First-principles data

HSE06@PBE predicts that a thin (11-20)-oriented layer of InGaAlAs₃ (approximately 8 Å thick, indexed in the ordered unit cell, with P on the outermost As sites) has a computed band gap of 1.7 eV.

HSE06@PBE predicts that the (11-20) surface of CuPt-ordered GaAlAs2 [R3m] (12.0 Å film) has a computed band gap of 1.5 eV.

HSE06@PBE gives the (10-10) surface of wurtzite AlN [P63mc] (10.8 Å film) a computed band gap of 3.9 eV. As measured, bulk AlN (wurtzite, P63mc) has a band gap of 6.0 eV (300 K).

RPBE predicts that a (110)-oriented surface of rock salt cadmium selenide (8.0 Å slab) (remark: doubtful: the gap is so narrow that the bands may be crossed or inverted) has a computed band gap of 0.1 eV. When bulk CdSe (phase not stated) is measured, the band gap is 1.7 eV (bulk macrocrystals).

r²SCAN+rVV10 predicts that the (001) surface of AuSb2 [Pa-3] (6.7 Å film) has a computed band gap of 0.0 eV. Experiment gives bulk AuSb2 (Pa-3) a band gap of 0 eV (a metal, no gap).

DFT (LDA) gives a (010)-oriented surface of In₂GaAs₂Sb [Imm2] (12.9 Å slab) a computed band gap of 0.5 eV.

DFT-HSE06 gives a freestanding sheet of ordered Sn₀.₇₅Ge₀.₂₅C a computed band gap of 2.2 eV.

HSE06@PBE gives a (010)-oriented surface of ordered CdSe₀.₂₅Te₀.₇₅ [Cm] (6.9 Å slab) a computed band gap of 2.3 eV.